First-principles data

1. Ba6AgIn (space group P-6m2): MACE-MPA-0 (machine-learned potential) mean atomic volume 46.2 Å³/atom
2. NiPd (space group R-3m, No. 166): MACE-MPA-0 (machine-learned potential) mean atomic volume 13.4 Å³/atom
3. antifluorite dilithium selenide (space group Fm-3m, No. 225): r2SCAN+D3(BJ) mean atomic volume 17.5 Å³/atom; vs observed: volume = 18.05 Å³/atom (diffraction)
4. AlInO3 (space group R32, No. 155): PBEsol mean atomic volume 10.5 Å³/atom
5. As2LiSnTl (space group P-4m2, No. 115): PBE mean atomic volume 29.9 Å³/atom
6. AlB2N3 (space group P3m1): rev-vdW-DF2 (remark: doubtful: the cell's symmetry or starting geometry may have kept it from a lower structure) mean atomic volume 8.8 Å³/atom
7. ordered PtGe0.5Si0.5 (space group Pmc21, No. 26), +2% biaxial strain in the (001) plane: PBE mean atomic volume 16.5 Å³/atom
8. Co2MnPd (space group P4mm, No. 99): PBE mean atomic volume 12.7 Å³/atom
9. Cd6SSe2Te3 (space group C2/m, No. 12): PET-OMat-S (machine-learned potential) mean atomic volume 25.8 Å³/atom
10. HfN8Ta7 (space group Cmmm, No. 65): PET-OMAD-S (machine-learned potential) mean atomic volume 10.6 Å³/atom
11. ferroelectric orthorhombic hafnium(IV) oxide, -1.2% biaxial strain in the (001) plane: SevenNet-l3i5 (machine-learned potential) mean atomic volume 11.1 Å³/atom; vs observed: unstrained HfO2 (P21/c): volume = 11.53 Å³/atom (diffraction)
12. Cs2Zn2Cl3Br3 (space group P-6m2), +2.4% biaxial strain in the (10-10) plane: PBE mean atomic volume 33.1 Å³/atom
13. Al2HfO6Sr (space group R32, No. 155): PBE mean atomic volume 10.5 Å³/atom
14. InSbTe3 (space group Immm), at 6 GPa: MACE-MPA-0 (machine-learned potential) mean atomic volume 28.4 Å³/atom
15. CdHg2Zn2S5 (space group Imm2), -1.5% biaxial strain in the (010) plane: r²SCAN mean atomic volume 22.7 Å³/atom
16. ordered Hf0.5Ti0.5GeSi (space group F222, No. 22): r²SCAN mean atomic volume 15.9 Å³/atom
17. Cd2MgSe3 (space group P3m1, No. 156): LDA mean atomic volume 27.0 Å³/atom
18. Ba3ZrTi2O9 (space group P4mm), +1% uniaxial strain along [001]: r²SCAN mean atomic volume 13.6 Å³/atom
19. rock-salt silver monochloride, +3% uniaxial strain along [001]: r2SCAN+D4 mean atomic volume 21.2 Å³/atom; vs observed: unstrained AgCl (Fm-3m): volume = 21.33 Å³/atom (diffraction)
20. Cu2NiO3 (space group P42/mmc, No. 131), +1.2% uniaxial strain along [110]: LDA mean atomic volume 10.0 Å³/atom
21. face-centered cubic zirconium: PBEsol (remark: doubtful) mean atomic volume 22.3 Å³/atom; vs observed: Zr (Im-3m): volume = 23.72 Å³/atom (diffraction)
22. Ag6AlBi (space group Pmm2, No. 25): CHGNet 0.3.0 (machine-learned potential) mean atomic volume 19.5 Å³/atom
23. BiSbSe2Te (space group R3m, No. 160): PBE+D3(BJ) mean atomic volume 28.9 Å³/atom
24. NbPdSi2 (space group P21/m, No. 11), at 6 GPa: PBEsol mean atomic volume 14.4 Å³/atom